ordered In0.5Ga3Al1.5SbP6 (C2) | PBEsol | average volume per atom 21.6 Å³ per atom
SnWO5 (Pmc21) | r²SCAN+SOC | average volume per atom 15.8 Å³ per atom
HfSSe (P3m1) | LDA | average volume per atom 22.0 Å³ per atom
In2GaAsSb2 (Imm2) | PBE | average volume per atom 31.9 Å³ per atom
In2GaAl3Sb5As (Cm) | r2SCAN | average volume per atom 30.1 Å³ per atom
L12 Pd3Au | PET-OMAD-S (machine-learned potential) | average volume per atom 15.1 Å³ per atom
rock salt RbF (Fm-3m) | PBE | average volume per atom 23.7 Å³ per atom [experimental value: volume 22.43 Å³/atom (diffraction)]
ordered Hf0.5Ti0.5SeTe (P2/m) | PBE+D3(BJ) | average volume per atom 24.5 Å³ per atom
SiC2 (P-3m1) | non-SCC DFTB (tight binding) | average volume per atom 9.3 Å³ per atom
Ba (Im-3m) | r2SCAN | average volume per atom 65.0 Å³ per atom [experimental value: volume 62.50 Å³/atom (5 K, diffraction)]
Mg2Cd2HgTe2Se3 (P1) | PBEsol | average volume per atom 29.9 Å³ per atom
ordered Cd0.75Zn0.25S (Pmm2) | LDA | average volume per atom 22.8 Å³ per atom
ordered Mg0.5Zn0.5O (P4/mmm) | LDA | average volume per atom 9.4 Å³ per atom
ScNbN2Br2 (Pmm2) | LDA | average volume per atom 18.9 Å³ per atom
ordered Co2Hf0.5Zr0.5Si2 (Cmmm) | MACE-MPA-0 (machine-learned potential) | average volume per atom 13.5 Å³ per atom
AuCu3-type ScPd3 | PBEsol | average volume per atom 15.3 Å³ per atom [experimental value: volume 15.50 Å³/atom (diffraction)]
ordered In0.5Ga0.5Te0.5S0.5 (R3m) | MACE-MPA-0+D3(BJ) (machine-learned potential) | average volume per atom 26.9 Å³ per atom
zinc blende GaP | PBEsol | average volume per atom 20.1 Å³ per atom [experimental value: volume 20.24 Å³/atom (diffraction)]
MnFeTe2 (P-3m1) | PBE | average volume per atom 20.0 Å³ per atom
Ga3P2As (P3m1) | PET-OMat-S+D3(BJ) (machine-learned potential) | average volume per atom 21.1 Å³ per atom
w-BN (P63mc) | PBEsol | average volume per atom 5.9 Å³ per atom [experimental value: BN (F-43m): volume 5.91 Å³/atom (diffraction)]
ordered Cd0.5Mg0.5Se0.375Te0.625 (Pm) | r2SCAN | average volume per atom 31.7 Å³ per atom
Mg2SnSiN4 (Pc) | PET-OMat-S+D3(BJ) (machine-learned potential) | average volume per atom 12.2 Å³ per atom
ZrSc3B2C4 (Amm2) | PBEsol | average volume per atom 11.6 Å³ per atom